At the G0W0 from r2SCAN level, perovskite SmScO3 (on the r2SCAN structure) (remark: 4f levels left out) shows a theoretical E_gap of 7.01 eV. Experimentally, SmScO3 (Pnma) has a band gap of 5.55 eV (film, ellipsometry).
According to r2SCAN0, orthorhombic NdGaO3 (remark: the highest of several in any direction) has an ωLO(Γ) of 681 cm⁻¹.
At the revTPSS level, C15 YAl2 shows a rigidity modulus μ of the isotropic aggregate of 67.8 GPa, an aggregate Young's modulus of 161 GPa, an isotropic Poisson's ratio of 0.184, a c11 of 186 GPa, a c12 of 34.2 GPa and a c13 of 34.2 GPa. Measurements on it find a C11 of 171 GPa.
At the r2SCANh level, tremolite (Ca2Mg5Si8O22(OH)2) (remark: of the electrons alone, at long wavelengths) shows a refractive index n of 1.60 and an optical birefringence of 0.0283. In the lab, Ca2Mg5Si8O22(OH)2 (C2/m) shows a refractive index of 1.61 (tremolite, at 589 nm, single value) and a size of the birefringence of 0.026 (tremolite, at 589 nm).
According to RPBE, alpha-Dy2S3 has an average volume per atom of 22.3 Å³ per atom. When it is measured, the volume is 21.40 Å³/atom (diffraction).
At the HSEsol level, cyanospinel K2Zn(CN)4 shows an average volume per atom of 22.0 Å³ per atom. Experimentally, it has a volume of 22.41 Å³/atom (diffraction).
According to PBE+U, LiFePO4 (Pnma) has a Fe spin moment of 3.43 Bohr magnetons. Measurements on LiFePO4 (Pnma) find an ordered moment of 3.93 μB (olivine, single crystal, for Fe, 10 K, single-crystal neutron diffraction).
According to HSEsol, Ba3Er2P4S16 (Pbcn, #60) (remark: 4f levels left out) has a theoretical minimum direct energy gap of 3.37 eV.
At the vdW-DF-cx level, orthorhombic Ta3N5 shows an a of 3.885 Å, a unit cell dimension b of 10.242 Å and a lattice parameter c of 10.257 Å. Experimentally, it has a = 3.886, b = 10.212, c = 10.262 Å (diffraction, on the paper's own axes).
At the SCAN level, zinc-blende CdS shows a c33 of 74.2 GPa, a c44 of 26.8 GPa and a c66 of 26.8 GPa.
According to optB86b-vdW, Tl6SI4 (P4/mnc) has an average volume per atom of 36.8 Å³ per atom. In experiments on it, the volume is 36.69 Å³/atom (293 K, diffraction).
According to PBE0, rock-salt CaSe (on the r2SCAN+rVV10 structure) has a theoretical E_gap of 3.64 eV. As measured, it has a band gap of 3.85 eV (NaCl type, single crystal, 2 K, indirect, X conduction band to Γ valence band).
According to optB86b-vdW, rock-salt CsF has a formation energy of -2.82 eV/atom. In the lab, it shows a formation enthalpy of -554.7 kJ/mol, or -2.875 eV/atom (B1, 298.15 K).
At the r2SCAN+D3 level, Si2ON2 (Cmc21, #36) shows a formation energy of -1.87 eV/atom. Experiment gives it a formation enthalpy of -887.5 kJ/mol (sinoite, 298.15 K).
According to r2SCAN+D4, MnSO4 (Cmcm, #63) has a Mn spin moment of 4.19 Bohr magnetons. Experimentally, it has an ordered moment of 4.8 μB (orthorhombic, for Mn, 4.2 K).
At the PBE+D3 level, skutterudite IrAs3 shows a rigidity modulus μ of the isotropic aggregate of 88.8 GPa, an aggregate Young's modulus of 220 GPa, an isotropic Poisson's ratio of 0.240, a c11 of 271 GPa, a c12 of 75.9 GPa and a c13 of 75.9 GPa.
At the optB86b-vdW level, CeRhAs (Pnma, #62) shows a formation energy of -1.12 eV/atom.
At the rev-vdW-DF2 level, CsCl-type IrAl shows a formation energy of -0.93 eV/atom. In experiments on IrAl (Pm-3m), the formation enthalpy is -185.5 kJ/mol (powder, direct synthesis calorimetry).
According to SCAN, orthorhombic perovskite SrZrO3 (Pnma, #62) has a formation energy of -3.62 eV/atom. Experiment gives it a formation enthalpy of -1767.3 kJ/mol (298 K).
At the HSE06 with spin-orbit coupling level, Bi2Hg3S2Cl8 (C2/m) (on the r2SCAN+rVV10 structure) shows a theoretical E_gap of 3.37 eV. Experiment gives it a band gap of 3.26 eV (optical measurement).
At the RPA level, Na (Im-3m, #229) (on the r2SCAN structure) shows a compression modulus of 8 GPa. In experiments on it, the bulk modulus is 6.8 GPa (bcc, 298 K).
According to DFT-r2SCAN, ilmenite FeTiO3 has a net magnetization of 0.80 μB/atom.
According to DFT-r2SCAN, zinc-blende InAs (F-43m, #216) has a formation energy of -0.39 eV/atom. When InAs (F-43m) is measured, the formation enthalpy is -58.6 kJ/mol (298 K).
At the LC-ωPBE level, LaCuOSe (P4/nmm) (on the r2SCAN structure) shows a theoretical minimum direct energy gap of 7.34 eV. As measured, LaCuOSe (P4/nmm) has a band gap of 2.8 eV (powder, diffuse reflectance absorption edge).